First-principles data

| formula | space group | functional | volume [Å³ per atom] | expt. |
|---|---|---|---|---|
| In2Sn7 | P-31m | r2SCAN meta-GGA | 27.2 | - |
| Bi<sub>2</sub>Ni<sub>2</sub>HfMg | I-42d | r2SCAN meta-GGA | 19.9 | - |
| PtHo<sub>2</sub> | Pnma | r2SCAN meta-GGA | 24.3 | - |
| RbLuCu2P2 | P-3m1 | r2SCAN meta-GGA | 20.4 | - |
| Ga<sub>2</sub>AuMg<sub>8</sub> | C2/m | r2SCAN meta-GGA | 20.1 | - |
| NaTl2Cr3F12 | C2/m | r²SCAN+U | 15.2 | - |
| C5H12Br3Cu2N | P-1 | r²SCAN+rVV10 | 11.2 | volume = 11.74 Å³/atom (173 K, diffraction) |
| Zn<sub>6</sub>TaZr | P4/mmm | r2SCAN meta-GGA | 15.5 | - |
| SnEu<sub>2</sub> | P6<sub>3</sub>/mmc | r2SCAN meta-GGA | 32.2 | - |
| Zn<sub>3</sub>PdZr<sub>12</sub> | P4/mmm | r2SCAN meta-GGA | 20.4 | - |
| Al<sub>3</sub>Ta<sub>4</sub>Zr<sub>2</sub>C<sub>3</sub> | C2/c | r2SCAN meta-GGA | 15.1 | - |
| Nb<sub>2</sub>CaK<sub>2</sub>O<sub>7</sub> | I4/mmm | r2SCAN meta-GGA | 14.2 | - |
| Zn<sub>2</sub>Cu<sub>5</sub>Ni<sub>2</sub> | Cm | r2SCAN meta-GGA | 11.5 | - |
| Al<sub>16</sub>Pt<sub>9</sub>Ce<sub>2</sub> | Immm | r2SCAN meta-GGA | 16.8 | - |
| cubic BiK<sub>3</sub> | Fm-3m | r²SCAN+rVV10 | 38.8 | BiK3 (P63/mmc): volume = 45.17 Å³/atom (diffraction) |
| Ra<sub>4</sub>SiI<sub>4</sub> | C2/m | r²SCAN+rVV10 | 47.6 | - |
| Pd<sub>4</sub>Sc<sub>5</sub>Y | P4/mmm | r2SCAN meta-GGA | 20.1 | - |
| Li₂CeScSe₄ | P2/m, #10 | r2SCAN meta-GGA | 23.1 | - |
| Fe<sub>2</sub>PbCsCl<sub>8</sub> | P-1 | r²SCAN+U+rVV10 | 30.9 | - |
| K2AgPuCl8 | P-1 | r²SCAN+U | 31.5 | - |
| Y<sub>4</sub>Si<sub>3</sub> | I-43d | r2SCAN meta-GGA | 24.3 | - |
| Pt<sub>4</sub>TiMg<sub>3</sub> | Pmma | r2SCAN meta-GGA | 15.5 | - |
| CaCuF5 | P21/c | r2SCAN meta-GGA | 13.5 | - |
| Pb2SbAt | R-3m | r²SCAN+rVV10 | 36.4 | - |